DFT results

KTiPSe5(110) slab (space group C2/m), 13.5 Å thin film by HSE06 → mean nearest-neighbor separation 2.376 angstrom, geometric slab thickness excluding atomic radii 13.00 angstrom, shortest interatomic distance d_min 2.144 angstrom
OsGa2 (space group Fddd), neutral Os vacancy, 36-atom cell, Ga-rich by rev-vdW-DF2 (remark: doubtful: it includes the strain energy of another functional's geometry) → E_f 1.24 eV
Ni3Cu3Al2 (space group P3m1), point defect Sn_Al (next to 6 Al and 6 Cu), Sn doping level: 25% by PBEsol+SOC → DOS near E_F (about ±0.4 eV) 0.823 states/eV per atom, M_tot per cell 2.652 μ_B, largest atomic spin magnetic moment 0.625 μ_B, maximum absolute site-resolved orbital moment m_orb 0.061 μ_B
Sc2MnNiO6 (space group P21/c), (010) surface, 8.0 Å film by HSE06 (remark: not the ground state) → magnetization M 0.50 μB per atom
TaIrGe (space group P-43m) by HSE06 → theoretical VBM–CBM gap 0.00 eV; vs experimental value: TaIrGe (cubic half-Heusler (LiAlSi-type), F-43m): band gap 1.64 eV (ceramic, 300 K, UV-vis diffuse reflectance)
BaCaSnSb2 (space group C2) by PBEsol → ρ 5.619 g/cm3, mean nearest-neighbor separation 3.196 angstrom, average bond length from Ba to its 8 closest atoms 3.496 angstrom, average bond length from Ca to its 8 closest atoms 3.435 angstrom
Zr6PS9Te2, freestanding sheet, short dopant–dopant distance by r2SCAN+SOC (remark: doubtful: it includes the strain energy of another functional's geometry) → pair interaction energy E_int (negative values indicate attraction) -0.701 eV
La3Fe2B2N3(100) slab (space group I4/mmm), 3.6 Å thin film by HSE06 → work function Φ 2.35 eV
ZrTiV2Si8 (space group P1) by HISS → DOS near E_F (about ±0.4 eV) 0.306 states/eV per atom
Y4Ge2N(001) slab (space group I4/mmm), 7.5 Å thin film by HSE06 → work function Φ 2.60 eV
Y2Pt2Sn3 (space group P-1) by PET-MAD-S 1.6 (machine-learned potential) → volume 22.4 A^3/atom
HfCu2 (space group P6/mmm) by MACE-MPA-0 (machine-learned potential) → ΔH_f -0.14 eV per atom